| compound | space group | case | expt. | method | remark | result |
|---|---|---|---|---|---|---|
| GaMn₁₆Ge | C2/m | - | - | r2SCAN+rVV10 | doubtful: it includes the strain energy of another functional's geometry | formation enthalpy 0.39 eV/atom |
| Co2PdGeSi2 | P4/mmm | at 3 GPa | - | PBEsol+SOC | - | magnetic moment per atom 0.17 Bohr magnetons per atom |
| Zn₃Mg₂S₂Te₃ | R3m | -2% uniaxial strain along [1-100] | - | HSE06 | - | length of lattice vector a 4.159 angstrom; lattice parameter c 52.23 angstrom; calculated density 4.343 g/cc; mean nearest-neighbour distance 2.492 angstrom; shortest S–neighbor distance in the first coordination shell 2.344 angstrom; maximum first-shell bond length around sulfur 2.516 angstrom |
| C₄H₅N₃O₅ | P1̄ | -0.75% biaxial strain in the (001) plane | - | HSE06+D3 | - | theoretical minimum direct energy gap 3.781 eV |
| Al₁₀RhCuNi₈ | I4/mmm | +3% biaxial strain in the (001) plane | - | PET-OMat-S (machine-learned potential) | - | cell volume per atom 12.6 Å³ per atom |
| Ge₇Se₆Te | C2/m | at 3 GPa | - | WC | - | cell volume per atom 22.0 Å³ per atom |
| Ga₄Ti₃ | Immm | - | - | r2SCAN | - | density of electronic states g(E) within roughly 0.2 eV on either side of the Fermi level 0.474 states/eV per atom |
| C16H6N4O4 | P21 | at 4.5 GPa | - | r2SCAN+D3(BJ) | - | maximum first-shell bond length around oxygen 1.228 angstrom; (V − V_0)/V_0 -15.25 % |
| W₂ZnLu₂Pb₂O₁₂ | R3̄ | on the lattice of Pb2La2ZnW2O12 | - | HSE06 | - | theoretical minimum direct energy gap 3.889 eV |
| Zn₂Cd₃S₃Te₂ | I4̄m2 | - | - | PBEsol | - | cell volume per atom 25.9 Å³ per atom |
| Cd₂Li₂RbCsTe₄ | C222 | - | - | PBEsol | - | CBM effective mass 0.16 m0 |
| InYCO | P6₃mc | - | - | SevenNet-l3i5 (machine-learned potential) | - | cell volume per atom 15.9 Å³ per atom |
| NiPtRhOs | Pmmm | +3.6% biaxial strain in the (010) plane | - | rSCAN | - | density of electronic states g(E) within roughly 0.2 eV on either side of the Fermi level 1.550 states/eV per atom; average electron speed at the Fermi level 2.862 10⁵ m/s |
| Cd₈Ni | I4/mmm | - | - | PBEsol | - | calculated density 9.228 g/cc; mean nearest-neighbour distance 2.909 angstrom; length of lattice vector a 9.049 angstrom; lattice parameter c 4.211 angstrom; mean bond length between the Cd site and its 12 nearest neighbours 3.014 angstrom |
| ordered Al₀.₅Ga₀.₅N | P3m1 | -1.2% uniaxial strain along [11-20] | - | HSE06 | - | length of lattice vector a 3.133 angstrom; lattice parameter c 15.37 angstrom; calculated density 4.795 g/cc; mean nearest-neighbour distance 1.902 angstrom; shortest Ga–neighbor distance in the first coordination shell 1.921 angstrom; maximum first-shell bond length around gallium 1.955 angstrom |
| MoCuO₄-III | P1̄ | - | volume = 11.13 Å³/atom (diffraction) | HSE06 | not the ground state | cell volume per atom 11.5 Å³ per atom |